DFT results

tetragonal BaTiO3 (P4mm) / rigid-ion Morse (force field) (remark: doubtful) / cell volume per atom 13 Å^3/atom; vs observed: volume 12.86 Å³/atom (diffraction)
intermetallic FeCoPdNi (Pmmm), ε_biax = +1.5% in the (100) plane / DFT-PBEsol / cell volume per atom 12 Å^3/atom
trimanganese silicide (Mn3Si) (Pm-3m) / LAK (remark: doubtful) / cell volume per atom 14 Å^3/atom; vs observed: Mn3Si (Fm-3m): volume 11.67 Å³/atom (diffraction)
SrLaFe2O6 (P4/mmm), -1% uniaxial strain along [001] / MACE-MPA-0 (machine-learned potential) / cell volume per atom 12 Å^3/atom
SnCdSTe (R3m) / TPSS / cell volume per atom 31 Å^3/atom
thallous chloride (TlCl) (Cmcm) / DFT (LDA) / cell volume per atom 28 Å^3/atom; vs observed: TlCl (Pm-3m): volume 29.68 Å³/atom (diffraction)
Ni7Si4 (P-6m2) / PW91 / cell volume per atom 12 Å^3/atom
brucite H2MgO2 / rVV10 / cell volume per atom 8 Å^3/atom; vs observed: volume 8.20 Å³/atom (diffraction)
Ti3NbC2Si2 (Pmm2), ε_biax = +1% in the (010) plane / PET-OMAD-S (machine-learned potential) / cell volume per atom 14 Å^3/atom
magnesium zinc telluride MgZn2Te3 (Imm2) / MACE-MPA-0 (machine-learned potential) / cell volume per atom 31 Å^3/atom
titanium orthosilicate (TiSiO4) (P-42_1m) / rigid-ion Morse (force field) / cell volume per atom 9 Å^3/atom
GaAlAs2 (Cm) / DFT-PBEsol / cell volume per atom 23 Å^3/atom
hafnium tantalum molybdenum carbide HfTaMoC3 (P-3m1), -2.25% [11-20] uniaxial strain / DFT-PBEsol / cell volume per atom 11 Å^3/atom
AuTe2I (Pmma) / DFT-PBE / cell volume per atom 32 Å^3/atom; vs observed: volume 30.24 Å³/atom (diffraction)
ordered InP0.375As0.625 (Pm), ε_biax = -2% in the (001) plane / PET-OMat-S+D3(BJ) (machine-learned potential) / cell volume per atom 27 Å^3/atom
TiMg2SiO6 (R3), +1% [0001] uniaxial strain / DFT (LDA) / cell volume per atom 9 Å^3/atom
kesterite-type copper zinc tin sulphide, +1.6% [001] uniaxial strain / PET-MAD-S 1.6 (machine-learned potential) / cell volume per atom 20 Å^3/atom; vs observed: unstrained Cu2ZnSnS4 (I-4): volume 20.02 Å³/atom (293 K, diffraction)
ordered In0.75Ga0.25Se0.5S0.5 (P3m1), ε_biax = -2.4% in the (0001) plane / PBE+D3(BJ) / cell volume per atom 26 Å^3/atom
half-Heusler MnPdSb (F-43m) / DFT-PBEsol / cell volume per atom 19 Å^3/atom; vs observed: volume 20.16 Å³/atom (diffraction)
GeSi5C6 (P3m1), at 4 GPa / PET-MAD-S 1.6 (machine-learned potential) / cell volume per atom 10 Å^3/atom
WTiSiGe (Pmm2) / DFT-PBEsol / cell volume per atom 15 Å^3/atom
TaWSe4 (P-6m2) / PBE+D3(BJ) / cell volume per atom 21 Å^3/atom
intermetallic Al2Cu (P-3m1), ε_biax = +1.5% in the (11-20) plane / DFT-PBE / cell volume per atom 15 Å^3/atom; vs observed: unstrained Al2Cu (I4/mcm): volume 14.96 Å³/atom (diffraction)
TaPbSe2 (P-6m2), -2% uniaxial strain along [11-20] / DFT (LDA) / cell volume per atom 23 Å^3/atom; vs observed: unstrained TaPbSe2 (P-6m2): volume 23.96 Å³/atom (diffraction)
Y4AsO4Cl (P2/m), +0.5% uniaxial strain along [010] / DFT (LDA) / cell volume per atom 16 Å^3/atom
indium gallium zinc oxide (InGaZnO4) (R3m), ε_biax = +2% in the (0001) plane / DFT (r2SCAN) / cell volume per atom 12 Å^3/atom
intermetallic TiSn (P-3m1) / PET-OMat-S (machine-learned potential) / cell volume per atom 24 Å^3/atom
yttrium scandium nitride YSc2N3 (Immm), under 4 GPa / PET-OMAD-S (machine-learned potential) / cell volume per atom 12 Å^3/atom
ordered SnTe0.5S0.5 (P4/mmm) / SevenNet-l3i5 (machine-learned potential) / cell volume per atom 29 Å^3/atom
ordered TiGe0.25Si1.75 (C2) / DFT-PBEsol / cell volume per atom 14 Å^3/atom
hafnium germanate (HfGeO4) (I-4m2) / DFT-PBEsol / cell volume per atom 12 Å^3/atom; vs observed: HfGeO4 (I41/a): volume 10.34 Å³/atom (diffraction)
L12 Pt3In (Pm-3m) / DFT-PBE / cell volume per atom 17 Å^3/atom; vs observed: volume 15.86 Å³/atom (diffraction)